Simulation summary

[MACE-MPA-0 (machine-learned potential)] V8Pd (I4/mmm): elastic constant C44 = 44.78 GPa, Poisson's ratio (Hill average) = 0.376, longitudinal speed of sound in a polycrystal = 6.020 km/s, transverse speed of sound in a polycrystal = 2.682 km/s, elastic Debye temperature = 378.4 K
[PET-OMAD-S (machine-learned potential)] Mg2Y (I4/mmm) (remark: doubtful: it relaxed to a cell whose proportions differ from the given one's by over 8%): elastic constant C44 = 38.83 GPa, Poisson's ratio (Hill average) = 0.258, longitudinal speed of sound in a polycrystal = 4.672 km/s, transverse speed of sound in a polycrystal = 2.668 km/s, elastic Debye temperature = 301.1 K
[PET-OMAD-S (machine-learned potential)] Mg2PtAg (P4/mmm): elastic constant C44 = 60.54 GPa, Poisson's ratio (Hill average) = 0.324, longitudinal speed of sound in a polycrystal = 3.878 km/s, transverse speed of sound in a polycrystal = 1.981 km/s, elastic Debye temperature = 259.4 K
[PET-OMat-S (machine-learned potential)] TaPt6Si4 (P-6m2): elastic constant C44 = 47.43 GPa, Poisson's ratio (Hill average) = 0.401, longitudinal speed of sound in a polycrystal = 4.145 km/s, transverse speed of sound in a polycrystal = 1.688 km/s, elastic Debye temperature = 228.6 K
[SevenNet-0 (machine-learned potential)] Ga4AlPSb4 (R3m): elastic constant C44 = 16.30 GPa, Poisson's ratio (Hill average) = 0.324, Vickers hardness (empirical estimate) = 2.669 GPa, longitudinal speed of sound in a polycrystal = 3.741 km/s, transverse speed of sound in a polycrystal = 1.909 km/s, elastic Debye temperature = 209.2 K
[PET-MAD-S 1.6 (machine-learned potential)] Ag2CaSnS4 (I-42m): elastic constant C44 = 12.10 GPa, Poisson's ratio (Hill average) = 0.424
[PET-OMat-S+D3(BJ) (machine-learned potential)] AsSeBr (R3m): elastic constant C44 = 1.01 GPa, Poisson's ratio (Hill average) = 0.324
[PET-OMat-S (machine-learned potential)] LiLaTe2 (P-3m1): elastic constant C44 = 12.64 GPa, Poisson's ratio (Hill average) = 0.256, longitudinal speed of sound in a polycrystal = 3.068 km/s, transverse speed of sound in a polycrystal = 1.758 km/s, elastic Debye temperature = 183.2 K
[MACE-MPA-0 (machine-learned potential)] Zr4AgSnC2 (P-6m2): elastic constant C44 = 45.72 GPa, Poisson's ratio (Hill average) = 0.309, longitudinal speed of sound in a polycrystal = 5.407 km/s, transverse speed of sound in a polycrystal = 2.843 km/s, elastic Debye temperature = 363.0 K
[MACE-MPA-0 (machine-learned potential)] Ni6Ga4AlSi (I4/mmm): elastic constant C44 = 75.08 GPa, Poisson's ratio (Hill average) = 0.392, longitudinal speed of sound in a polycrystal = 5.134 km/s, transverse speed of sound in a polycrystal = 2.166 km/s, elastic Debye temperature = 317.6 K
[PET-OMat-S (machine-learned potential)] Ta2V3Re (R-3m): elastic constant C44 = 98.39 GPa, Poisson's ratio (Hill average) = 0.318, longitudinal speed of sound in a polycrystal = 5.263 km/s, transverse speed of sound in a polycrystal = 2.720 km/s, elastic Debye temperature = 363.9 K
[SevenNet-0 (machine-learned potential)] SrCO3 (R3m): elastic constant C44 = 19.52 GPa, Poisson's ratio (Hill average) = 0.263, longitudinal speed of sound in a polycrystal = 4.823 km/s, transverse speed of sound in a polycrystal = 2.735 km/s, elastic Debye temperature = 380.8 K; vs measured: SrCO3 (Pnma): longitudinal speed of sound = 5.3 km/s (isotropic average from Brillouin elastic constants), transverse speed of sound = 2.8 km/s (isotropic average from Brillouin elastic constants)
[GGA-PBEsol] Li2GeN2 (I4/mmm): elastic constant C44 = -0.69 GPa
[PET-MAD-S 1.6 (machine-learned potential)] MgZrAg (P6_3/mmc): elastic constant C44 = 24.73 GPa, Poisson's ratio (Hill average) = 0.310, longitudinal speed of sound in a polycrystal = 4.411 km/s, transverse speed of sound in a polycrystal = 2.315 km/s, elastic Debye temperature = 286.1 K
[MACE-MPA-0 (machine-learned potential)] Cs4RbCuO2Te (P4/mmm): elastic constant C44 = 7.24 GPa, Poisson's ratio (Hill average) = 0.309, longitudinal speed of sound in a polycrystal = 2.792 km/s, transverse speed of sound in a polycrystal = 1.468 km/s, elastic Debye temperature = 145.9 K
[HSEsol] MgMn2P2 (P-3m1) (remark: doubtful): elastic constant C44 = 30.39 GPa, Poisson's ratio (Hill average) = 0.317, longitudinal speed of sound in a polycrystal = 5.594 km/s, transverse speed of sound in a polycrystal = 2.893 km/s, elastic Debye temperature = 363.7 K